Simulation summary

Zn2P2S6 (P-1) by r2SCAN -> volume per atom 22.1 Å^3/atom
Rb₂FeI₄ (P-1), double counting: following, kelvin: 600 by PBEsol+DMFT at 600 K -> magnetic-ion contribution to the states at the poorer edge of that gap 79 %
Cd₂UF₇ (I4/mmm) by r2SCAN -> maximum local moment m_max 2.56 Bohr magnetons, volume magnetization μ0M 0.00 T, modulus of the electron spin polarization P(EF) 0.0 %, energetic preference for ferromagnetism over the lowest-lying alternative ordering -7 meV per magnetic atom
TiCr₂H₆ (I4/mmm) by r2SCAN -> E_f -0.19 eV per atom
RuMo₂Se₄ (P-1), without spin polarization by r2SCAN -> shear modulus G 31 GPa, modulus of elasticity 77 GPa
KMnHCl₂ (P4/mmm) by r2SCAN+U+rVV10 -> calculated Eg (direct) 3.34 eV
Na₂Fe₂F₁₃ (P-1) by r2SCAN -> maximum local moment m_max 2.28 Bohr magnetons, volume magnetization μ0M 0.00 T, energetic preference for ferromagnetism over the lowest-lying alternative ordering -1 meV per magnetic atom
Bi2Si2O7 (P-1) by DD-r2SCANH with spin-orbit coupling -> DD-r²SCANH Eg(min. direct) − Eg(fundamental) 0.04 eV
Pb₂ZnF₆ (R-3) by r2SCAN -> E_f -2.51 eV per atom
Li₃ScCu₂Ge₂ (I-42d) by PBE -> calculated density 4.97 g/cm3, decomposition energy (negative if stable) 32 meV/atom, cohesive energy (E_coh) 3.33 eV per atom, density of states at the Fermi level 0.09 per eV per atom
LaCuS₂ (P2₁/c) by an optimally tuned hybrid with spin-orbit coupling -> calculated energy band gap 2.48 eV
Rb₂GeH₆ (Fm-3m) by r2SCAN -> volume per atom 15.3 Å^3/atom
Mg₂TeO₅ (C2/c) by r2SCAN -> E_f -2.12 eV per atom
MnFeNi₂Sb₂ (P-4m2) by r2SCAN -> volume per atom 16.9 Å^3/atom
ZrMoP (11-21) surface (P-62m) by r2SCAN -> surface energy σ 2.24 J m⁻²
Cu₂MnI₄ (I-42m) by r2SCAN+U+rVV10 -> calculated density 5.23 g/cm3, decomposition energy (negative if stable) 44 meV/atom
Li₃BeF₅ (P2₁) by r2SCAN -> calculated density 2.23 g/cm3, cohesive energy (E_coh) 4.68 eV per atom
Na₃AlF₆ (Fm-3m), element: Na, temperature: 800, vacancies: 2 by PET-MAD, by classical dynamics -> log10 Na self-diffusivity (or upper limit) in MD simulations with a universal machine-learned force field at T = 800 K and 2% Na-site vacancy concentration -6.39 cm²/s, log₁₀ Na-ion conductivity (or upper bound) at 800 K with 2% Na vacancies from MD with a universal interatomic potential -1.50 S/cm, activation energy of sodium self-diffusion with 2% vacancies on the sodium sublattice from molecular dynamics with a universal machine-learning interatomic potential 0.35 eV
Na₂LiScP₂ (Ibam) by HSEsol -> volume per atom 21.2 Å^3/atom
LaCd₂ (P6/mmm) by r2SCAN -> shear modulus G 24 GPa, modulus of elasticity 61 GPa
KMoF4 (Immm) by PBE -> maximum local moment m_max 0.55 Bohr magnetons, volume magnetization μ0M 0.11 T
RbCu2S2 (I4/m) by r2SCAN -> E_f -0.63 eV per atom
TlBaBr₃ (Pnma) by r2SCAN -> calculated density 5.22 g/cm3, decomposition energy (negative if stable) 23 meV/atom, cohesive energy (E_coh) 3.52 eV per atom
BaZnI₄ (I4₁/a) by HSEsol -> volume per atom 39.5 Å^3/atom
NaCoS2 (I-42d) by r2SCAN -> net spin moment 0.00 μ_B/atom
Tl₂S₃ (Cmc2₁) by r2SCAN+rVV10 -> calculated density 6.44 g/cm3, decomposition energy (negative if stable) 14 meV/atom, cohesive energy (E_coh) 3.04 eV per atom
rock-salt SrTe by HSE06 -> calculated energy band gap 2.48 eV [expt.: smallest direct gap 3.6 eV (optical spectroscopy)]
ordered WBr₁.₅Cl₁.₅ (Amm2) by r2SCAN+U+rVV10 -> maximum local moment m_max 1.85 Bohr magnetons, volume magnetization μ0M 0.00 T
Mg₂MnWO₆ (R3) by HSE06 -> maximum local moment m_max 4.10 Bohr magnetons, volume magnetization μ0M 0.00 T, energetic preference for ferromagnetism over the lowest-lying alternative ordering -6 meV per magnetic atom
LiSbSe₂ (P-3m1) by r2SCAN+rVV10 -> calculated energy band gap 0.86 eV
LiHgAlCl4 (I-4) by HSEsol -> volume per atom 32.7 Å^3/atom
AgAuCl4 (P21/c) by r2SCAN -> calculated energy band gap 0.73 eV